## Ta<sub>3</sub>WC<sub>4</sub> (C2/c)
PBE results
atomic volume: 11.0 Å³ per atom

## Sn<sub>4</sub>S<sub>7</sub>Se (P3m1), +1.2% biaxial strain in the (0001) plane
PET-MAD-S 1.6+D3(BJ) (machine-learned potential) results
atomic volume: 23.6 Å³ per atom

## Ag<sub>3</sub>Cu<sub>2</sub>NiPb<sub>2</sub> (Amm2)
PBE results
atomic volume: 18.8 Å³ per atom

## InGaAl4Sb6 (indium gallium aluminum antimonide) (#156), +0.8% biaxial strain in the (0001) plane
PBE results
atomic volume: 31.5 Å³ per atom

## zinc-blende CdS (F-43m), -1.5% biaxial strain in the (110) plane
PET-OMAD-S (machine-learned potential) results
atomic volume: 24.4 Å³ per atom
measured: unstrained CdS (F-43m): volume = 24.81 Å³/atom (diffraction)

## B2 AlRu (Pm-3m)
PBE results
atomic volume: 13.6 Å³ per atom
measured: volume = 13.39 Å³/atom (diffraction)

## LaZnSbO (P4/nmm)
PBE results
atomic volume: 21.8 Å³ per atom

## WZrGe<sub>2</sub>Si<sub>2</sub> (Amm2)
PET-OMAD-S (machine-learned potential) results
atomic volume: 15.4 Å³ per atom

## Rb<sub>3</sub>TiF<sub>7</sub> (P4/mbm)
PET-MAD-S 1.6 (machine-learned potential) results
atomic volume: 17.5 Å³ per atom
measured: volume = 18.28 Å³/atom (diffraction)

## CaGa<sub>2</sub>P<sub>2</sub> (P6<sub>3</sub>/mmc), at 1 GPa
LDA results
atomic volume: 19.8 Å³ per atom

## RhCo<sub>3</sub> (Cmmm), +1.6% biaxial strain in the (010) plane
MACE-MPA-0 (machine-learned potential) results
atomic volume: 12.2 Å³ per atom

## Eu<sub>3</sub>Ir<sub>4</sub>In<sub>4</sub> (I-43m)
PBE+U results
atomic volume: 25.0 Å³ per atom